r²SCAN gives HgCd$_2$S$_3$ (#44) a volume per atom of 25.6 Å³/atom. As measured, Ba3(BO3)P (P63/mmc) has a volume of 22.13 Å³/atom (diffraction). r2SCAN+rVV10 gives Ba3(BO3)P (P63/mmc) a volume per atom of 22.0 Å³/atom. r2SCAN+rVV10 gives Cd$_3$BeTe$_4$ (#121) a volume per atom of 31.0 Å³/atom. r²SCAN predicts that Mg5CdS6 (P31m) has a volume per atom of 23.1 Å³/atom.